1. Ba₂H₃NO₆ [P6̄2m]: PBEsol crystallographic density D_x 4.165 g/cm3, mean NN distance 1.371 Å, lattice parameter along the a axis 6.891 Å, c-axis length 3.758 Å, average distance from Ba to its 15 nearest neighbors 2.911 Å; vs experiment: a = 6.907, c = 3.803 Å (150 K, diffraction)
2. In₃YN₄ [P2₁/m]: r2SCAN crystallographic density D_x 7.720 g/cm3, mean NN distance 2.323 Å, lattice parameter along the a axis 5.743 Å, b 3.364 Å, c-axis length 11.05 Å, β angle of the conventional unit cell 99.67 deg
3. In₅Ga₃P₄Sb₄ [Pm]: PBEsol crystallographic density D_x 5.235 g/cm3, mean NN distance 2.545 Å, lattice parameter along the a axis 7.414 Å, b 4.264 Å, c-axis length 14.20 Å, β angle of the conventional unit cell 99.81 deg
4. Al6GaBAs8 [P3m1]: PBEsol crystallographic density D_x 4.028 g/cm3, mean NN distance 2.380 Å, lattice parameter along the a axis 3.925 Å, c-axis length 26.02 Å, average distance from Ga to its 4 nearest neighbors 2.431 Å, average distance from B to its 4 nearest neighbors 2.291 Å
5. ordered MgSe₀.₅S₀.₅ [P4/mmm]: PBE crystallographic density D_x 3.425 g/cm3, mean NN distance 2.683 Å, average distance from S to its 6 nearest neighbors 2.685 Å, average distance from Se to its 6 nearest neighbors 2.685 Å
6. ordered Hf₀.₅Ti₀.₅Si₂ [F222]: PBE crystallographic density D_x 6.135 g/cm3, mean NN distance 2.595 Å, average distance from Ti to its 10 nearest neighbors 2.754 Å, average distance from Hf to its 10 nearest neighbors 2.757 Å
7. Nb2SbO7F [Amm2]: PBE crystallographic density D_x 5.312 g/cm3, mean NN distance 1.957 Å, lattice parameter along the a axis 3.824 Å, b 6.480 Å, c-axis length 11.06 Å, average distance from Sb to its 6 nearest neighbors 2.027 Å
8. Sc₂TaNbO₈ [Cm]: r2SCAN crystallographic density D_x 5.367 g/cm3, mean NN distance 1.947 Å, lattice parameter along the a axis 15.70 Å, b 3.716 Å, c-axis length 5.215 Å, β angle of the conventional unit cell 90.00 deg
9. Y₃In₂Ga₃N₈ [Cm]: PBEsol crystallographic density D_x 6.957 g/cm3, mean NN distance 2.191 Å, lattice parameter along the a axis 21.21 Å, b 3.248 Å, c-axis length 5.703 Å, β angle of the conventional unit cell 96.46 deg
10. Na₃LiH₈O₄Cl₄ [C2/m]: PBE crystallographic density D_x 1.740 g/cm3, mean NN distance 1.491 Å, lattice parameter along the a axis 8.317 Å, b 8.017 Å, c-axis length 8.293 Å, β angle of the conventional unit cell 90.11 deg
11. Zr3TiGaAl3 [Pm]: PBE crystallographic density D_x 5.307 g/cm3, mean NN distance 2.896 Å, lattice parameter along the a axis 5.992 Å, b 3.004 Å, c-axis length 8.208 Å, β angle of the conventional unit cell 90.01 deg
12. CdInGaSe₄ [P222]: PBEsol crystallographic density D_x 5.414 g/cm3, mean NN distance 2.486 Å, lattice parameter along the a axis 5.474 Å, b 5.782 Å, c-axis length 5.938 Å, average distance from In to its 4 nearest neighbors 2.608 Å
13. Sr₃Zn₆SbAs₅ [P31m]: PBEsol crystallographic density D_x 5.640 g/cm3, mean NN distance 2.641 Å, lattice parameter along the a axis 7.338 Å, c-axis length 7.270 Å, average distance from Sb to its 4 nearest neighbors 2.679 Å, average distance from As to its 4 nearest neighbors 2.545 Å
14. Zr3GeO8 [P2/m]: PBEsol crystallographic density D_x 5.501 g/cm3, mean NN distance 2.005 Å, lattice parameter along the a axis 4.743 Å, b 3.175 Å, c-axis length 9.510 Å, β angle of the conventional unit cell 90.98 deg
15. Y3Sc3FeSbP [Pm]: r2SCAN crystallographic density D_x 4.943 g/cm3, mean NN distance 2.805 Å, lattice parameter along the a axis 7.662 Å, b 3.993 Å, c-axis length 7.717 Å, β angle of the conventional unit cell 119.7 deg
16. Pb4Hf2TiSnO12 [I4mm]: r2SCAN crystallographic density D_x 9.368 g/cm3, mean NN distance 2.083 Å, lattice parameter along the a axis 8.103 Å, c-axis length 8.338 Å, average distance from Ti to its 5 nearest neighbors 1.947 Å, average distance from Sn to its 5 nearest neighbors 2.036 Å